Simulation summary

| crystal | symmetry | system | theory | remark | result | experiment |
|---|---|---|---|---|---|---|
| rock-salt AgBr | Fm-3m | on the r2SCAN structure | DD-RSH-CAM with spin-orbit coupling | - | calculated Eg (direct) 4.30 eV | AgBr (phase not stated): smallest direct gap = 4.44 eV (4.2 K, exciton peak plus binding energy, optical absorption) |
| cubic BaSnO3 | - | - | vdW-DF3-opt2 | - | bulk modulus B0 146 GPa | bulk modulus = 146 GPa (cubic, ceramic) |
| hexagonal TiB2 | - | - | revTPSS | - | bulk modulus B0 267 GPa | bulk modulus = 252 GPa (hexagonal, from single-crystal elastic constants) |
| antifluorite K2O | - | - | revTPSS | - | average volume per atom 22 Å³ per atom | volume = 22.22 Å³/atom (diffraction) |
| CrP4 | C2/c | - | PBE+U | - | length of lattice vector a 5.229 Å; b lattice parameter 11.016 Å; unit cell dimension c 6.120 Å; lattice angle β 112.27 deg | a = 5.192, b = 10.761, c = 5.77 Å (powder X-ray diffraction, on the paper's own axes) |
| Cs2W3O9(TeO3) | P63 | - | PBEsol | - | isotropic shear modulus 28.0 GPa; tensile modulus (isotropic) 71.8 GPa; isotropic transverse contraction ratio 0.283; C11 159 GPa; C12 60.9 GPa; C13 28.5 GPa | - |
| marcasite-type RuAs2 | - | - | PBE+D3 | - | average volume per atom 17 Å³ per atom | volume = 16.61 Å³/atom (diffraction) |
| face-centered cubic Pb | - | - | rVV10 | - | length of lattice vector a 5.069 Å | a = 4.951 Å (fcc, 298 K) |
| orthorhombic Nd2Te3 | Pnma | - | r2SCAN+D3 | - | length of lattice vector a 12.287 Å; b lattice parameter 4.409 Å; unit cell dimension c 11.975 Å | a = 12.186, b = 4.387, c = 11.869 Å (153 K, diffraction, on the paper's own axes) |
| cubic AgSbO3 | Fd-3m | - | r2SCANh | - | calculated band gap 1.9 eV | band gap = 2.3 eV (powder, spectroscopic ellipsometry) |
| Tl3AsS4 | Pnma | - | rVV10 | - | average volume per atom 28 Å³ per atom | volume = 27.39 Å³/atom (diffraction) |
| α-NiS | P6_3/mmc | - | HSE06+D3 | D3 may have made this false | isotropic shear modulus 58.4 GPa; tensile modulus (isotropic) 151 GPa; isotropic transverse contraction ratio 0.292; C11 202 GPa; C12 82.7 GPa; C13 78.2 GPa | - |
| triclinic ZnMoO4 | P-1 | - | B3LYP | - | E_form -2.0 eV per atom | formation enthalpy = -1139.7 kJ/mol |
| NaMnF3 | Pnma | - | MS2 | - | local spin moment on Mn 4.18 Bohr magnetons | - |
| double perovskite Sr2InNbO6 | P2_1/c | - | HSE06+D3 | - | average volume per atom 13 Å³ per atom | volume = 13.36 Å³/atom (diffraction) |
| hexagonal perovskite Ba5Nb4O15 | - | - | HSEsol | of the electrons alone, at long wavelengths | optical refractive index 2.11; birefringence 0.117 | - |
| B2 TlBr | - | r2SCAN-D4 optimized structure | r2SCAN | of the electrons alone, at long wavelengths | optical refractive index 2.34; birefringence 0.000 | refractive index = 2.339 (cubic, at 10000 nm) |
| orthorhombic OsB2 | - | - | MS2 | - | bulk modulus B0 336 GPa | bulk modulus = 343 GPa (equation of state) |
| zircon (ZrSiO4) | - | - | HSE06+D3 | - | calculated band gap 6.6 eV | band gap = 7.1 eV (estimate from synchrotron-excited luminescence spectra) |
| LaPdBi | F-43m | - | MS2 | - | isotropic shear modulus 37.5 GPa; tensile modulus (isotropic) 97.3 GPa; isotropic transverse contraction ratio 0.296; C11 143 GPa; C12 47.7 GPa; C13 47.7 GPa | Young's modulus = 83 GPa (half-Heusler, polycrystal, PEM) |
| orthorhombic Ba2BiFeS5 | Pnma | - | HSE06+D3 | - | Debye temperature θD 235 K | - |
| 1T-CrTe2 | P-3m1 | - | r2SCANh | - | average volume per atom 27 Å³ per atom | - |
| scheelite CaWO4 | - | - | r2SCAN | - | calculated Eg (direct) 4.60 eV | - |
| cubic SrTiO3 | Pm-3m | - | revPBE | - | calculated band gap 1.8 eV | band gap = 3.2 eV (powder, photoelectrochemical photocurrent spectrum) |